First-principles data

monoclinic ordered CsAuZnTe0.5Se1.5 (space group Cm)
functional: PET-MAD-S 1.6 (machine-learned potential)
volume: 30.8 Å³ per atom

tetragonal AgCuIn (space group I4mm), -4.5% biaxial strain parallel to (100), zero out-of-plane strain
functional: hybrid DFT (HSE06)
density of states within about 0.2 eV of the Fermi level: 0.187 states/eV per atom
mean Fermi velocity: 14.21 10⁵ m/s
energy relative to the unstrained cell: 47.68 meV/atom
mean in-plane stress, positive in tension: -11.32 GPa

ZnO (space group P3m1), +1.2% biaxial strain in the (0001) plane
functional: hybrid DFT (HSE06)
volume: 12.1 Å³ per atom
experiment: unstrained ZnO (P63mc): volume = 11.90 Å³/atom (298 K, diffraction)

cubic ordered Ga0.25Al0.75N (space group P-43m), +0.75% (001) biaxial strain
functional: GW (G0W0@r²SCAN)
calculated smallest direct gap: 4.928 eV
experiment: Ga0.25Al0.75N (alloy, wurtzite, P63mc): band gap = 5.25 eV (film, 300 K, deep-UV photoluminescence)

trigonal BaFeTeO6 (space group P312)
functional: SevenNet-l3i5 (machine-learned potential)
volume: 15.6 Å³ per atom

hexagonal CaHOBr (space group P63mc)
functional: SevenNet-l3i5 (machine-learned potential)
volume: 17.9 Å³ per atom

orthorhombic Ir2AgZn4 (space group Cmmm)
functional: DFT (PBEsol)
resistivity at 300 K: 5.7 μΩ cm

rhombohedral NaNiCl3 (space group R-3)
functional: DFT (PBEsol)
shear modulus (Hill average): 16.73 GPa
Young's modulus (Hill average): 43.49 GPa
elastic constant C11: 65.11 GPa
elastic constant C12: 27.49 GPa
elastic constant C13: 23.48 GPa
elastic constant C33: 50.11 GPa

monoclinic ordered Sr0.5Ca0.5Sn2Se3 (space group C2/m)
functional: DFT (r2SCAN)
hole mass (harmonic mean over directions): 0.162 m_e
highest zone-centre vibration of the computed cell: 189.9 cm⁻¹
energy of mixing from CaSn2Se3 and SrSn2Se3 in the Immm structure: -2.675 meV/atom

Ca3YSc2Pt6 (space group C2)
functional: DFT (PBEsol)
volume: 20.5 Å³ per atom

trigonal ZrTi2Ni3Si3 (space group P3m1)
functional: SCAN+rVV10
hole mass (harmonic mean over directions): 1.014 m_e

AgAl (space group P42/mmc)
functional: EAM (force field)
remark: doubtful: it relaxed to a cell whose proportions differ from the given one's by over 8%
volume: 16.7 Å³ per atom
experiment: AgAl (R-3m): volume = 17.18 Å³/atom (diffraction)

orthorhombic GaO (space group Immm), +4.5% (001) biaxial strain
functional: GFN1-xTB (tight binding)
remark: doubtful: it relaxed to a cell whose proportions differ from the given one's by over 8%
energy relative to the unstrained cell: 27.87 meV/atom
mean in-plane stress, positive in tension: 6.512 GPa

rhombohedral ZnGa2Te4 (space group R-3m)
functional: rVV10
energy of formation: -0.25 eV per atom

cubic Ba2GaSbO6 (space group Fm-3m)
functional: DFT (r2SCAN)
lattice constant a: 8.059 Å
density: 7.132 g/cm³
mean distance to the nearest neighbour: 2.175 Å

tetragonal Y2LuAlO (space group P4/mmm), P = 10 GPa
functional: MS0
volume: 18.7 Å³ per atom

cassiterite (SnO2)
functional: PET-OMat-S+D3(BJ) (machine-learned potential)
mean lattice thermal conductivity at 300 K: 38.01 W/(m K)
lattice thermal conductivity across the c axis at 300 K: 31.30 W/(m K)
lattice thermal conductivity along the c axis at 300 K: 51.42 W/(m K)
mean lattice thermal conductivity at 300 K with a single isotope of each element: 40.10 W/(m K)
experiment: thermal conductivity = 30.3 W/(m K) (ceramic, 311 K, 98% SnO2, bulk density 6.62 g/cm3), thermal conductivity = 55 W/(m K) (rutile, in the basal plane), thermal conductivity = 98 W/(m K) (along c, 300 K)

hexagonal ScPd2Ga (space group P63/mmc)
functional: DFT (r2SCAN)
density of states within about 0.2 eV of the Fermi level: 0.611 states/eV per atom

tetragonal ordered Zr2.5Ti0.5Sn (space group I4/mmm), sheared by +1.5% between the [001] and [110] axes
functional: DFT (PBEsol)
density of states within about 0.2 eV of the Fermi level: 1.223 states/eV per atom
energy relative to the unstrained cell: 1.099 meV/atom
shear stress: 1.120 GPa

monoclinic Ca2PbCl6 (space group C2/m), using the Ca2PbBr6 cell parameters
functional: rVV10
lowest optical phonon at the zone centre (negative if imaginary): 15.34 cm⁻¹

rhombohedral CsScSeTe (space group R3m)
functional: MS-B86bl
hole mass (harmonic mean over directions): 0.389 m_e

orthorhombic VS (space group Pnma)
functional: PET-OMAD-S (machine-learned potential)
lowest optical phonon at the zone centre (negative if imaginary): 147.6 cm⁻¹

orthorhombic Li2CuBi (space group Cmcm)
functional: hybrid DFT (HSE06)
shear modulus (Hill average): 19.76 GPa
Young's modulus (Hill average): 48.93 GPa
Poisson's ratio (Hill average): 0.238
longitudinal speed of sound in a polycrystal: 3.113 km/s
transverse speed of sound in a polycrystal: 1.825 km/s
elastic Debye temperature: 221.7 K

monoclinic LaSi4Ge (space group Cm)
functional: DFT (r2SCAN)
density: 4.665 g/cm³
mean distance to the nearest neighbour: 2.556 Å
lattice constant a: 11.54 Å
lattice constant b: 3.784 Å
lattice constant c: 6.291 Å
β of the conventional cell: 123.0 °

orthorhombic CsRb2MgI5 (space group Immm)
functional: DFT (r2SCAN)
density: 3.780 g/cm³
mean distance to the nearest neighbour: 3.217 Å
lattice constant a: 5.727 Å
lattice constant b: 8.558 Å
lattice constant c: 17.26 Å
mean distance from the I site to its first shell of neighbours: 2.937 Å

WPtNi2 (space group I-4m2)
functional: DFT (PBEsol)
remark: without LO-TO splitting
top optical phonon: 255 cm⁻¹

monoclinic In3AlN2SbP (space group Cm)
functional: SCAN+rVV10
density of states within about 0.4 eV of the Fermi level: 0.099 states/eV per atom

rhombohedral BaHfP2 (space group R-3m)
functional: DFT (LDA)
density of states within about 0.2 eV of the Fermi level: 0.198 states/eV per atom
mean Fermi velocity: 5.721 10⁵ m/s

tetragonal Pt2AuLi3 (space group P4/mmm), P = 3 GPa
functional: CHGNet 0.3.0 (machine-learned potential)
remark: without LO-TO splitting
top optical phonon: 407 cm⁻¹

chalcopyrite MgGeAs2
functional: N12
volume: 24.2 Å³ per atom

cubic ordered Sr0.25Ca0.75O (space group P-43m)
functional: HSE06+BSE
refractive index at 589 nm with excitons: 1.913

monoclinic MnFeIr6Al4 (space group C2/m)
functional: DFT (r2SCAN)
mean distance from Mn to its 8 nearest neighbours: 2.622 Å
mean distance from Fe to its 8 nearest neighbours: 2.589 Å